Calculated properties

1. Y$_{16}$CuSi$_{31}$ (Fmm2): r2SCAN volume 19.0 Å³ per atom
2. ZnBiSb (C2/m): r2SCAN volume 30.9 Å³ per atom
3. SrNb$_2$O$_4$ (Pbcm): r2SCANh volume 13.3 Å³ per atom
4. MgGa$_2$SnN$_4$ (Pc): r2SCAN+rVV10 volume 12.5 Å³ per atom
5. wurtzite GaN (P63mc), no spin: r2SCAN volume 11.4 Å³ per atom [experiment: GaN (P63mc): volume 11.52 Å³/atom (diffraction)]
6. Bi24TcSb7Se48 (Cm): r2SCAN+rVV10 volume 29.1 Å³ per atom
7. Cu$_2$BeSiTe$_4$ (I-42m): HSE06 volume 25.2 Å³ per atom
8. Tb$_2$SeF$_4$ (R-3m): r2SCAN volume 14.4 Å³ per atom
9. VBe$_8$Sn$_7$As$_{16}$ (I-4): r2SCAN volume 21.9 Å³ per atom
10. SiAs$_4$Se$_8$ (P-4): r2SCAN+rVV10 volume 27.7 Å³ per atom
11. La$_2$O$_2$(O$_2$) (C2/m): r2SCAN volume 15.6 Å³ per atom
12. Cu$_2$SnTeSe$_2$ (Imm2): r2SCAN volume 25.0 Å³ per atom
13. CeB$_{12}$ (Fm-3m): r2SCAN volume 8.2 Å³ per atom
14. PrIrSb (Pnma): r2SCAN volume 22.8 Å³ per atom
15. Ca2LaIr (Pnma): r2SCAN+rVV10 volume 30.2 Å³ per atom
16. BaNi2(AsO4)2 (R-3): r2SCAN+U+rVV10 volume 12.6 Å³ per atom [experiment: volume 12.82 Å³/atom (diffraction)]
17. Sr$_3$Cd$_2$Sn$_3$ (Cmcm): r2SCAN volume 30.7 Å³ per atom
18. CaNiO$_3$ (P6$_3$22): r2SCAN+U volume 12.2 Å³ per atom
19. Ca$_3$Co$_{16}$VO$_{32}$ (P1): r2SCAN+U volume 11.1 Å³ per atom
20. AgIn$_2$AsS$_2$ (Cc): r2SCAN+rVV10 volume 25.6 Å³ per atom
21. In$_7$Ga(AsF$_6$)$_8$ (R-3): r2SCAN volume 15.0 Å³ per atom
22. Bi2SiTe4 (R-3m): rev-vdW-DF2 volume 31.8 Å³ per atom
23. Rh$_3$Te$_4$ (C2/m): r2SCAN+rVV10 volume 21.9 Å³ per atom
24. Tb$_2$Pt$_6$Ga (C2/m): r2SCAN volume 18.1 Å³ per atom
25. CaSm$_2$Mo$_4$O$_{16}$ (C2/c): HSE06 volume 13.9 Å³ per atom
26. La$_{17}$Sc$_6$SbO$_{36}$ (P1): PBEsol volume 16.1 Å³ per atom
27. CdAs$_2$ (P-3m1): r2SCAN+rVV10 volume 21.6 Å³ per atom
28. 1T'-TaTe$_2$ (C2/m), NM calculation: r2SCAN+rVV10 volume 26.7 Å³ per atom [experiment: TaTe2 (C2/m): volume 26.32 Å³/atom (diffraction)]
29. AgC4N3 (Ima2): r2SCAN+rVV10 volume 14.8 Å³ per atom
30. ZrTaSb (I4/mmm): PBEsol volume 20.5 Å³ per atom
31. NaMgBi (P-62m): r2SCAN+rVV10 volume 27.2 Å³ per atom
32. LiAlTiO$_4$ (P4$_3$22): r2SCAN volume 9.7 Å³ per atom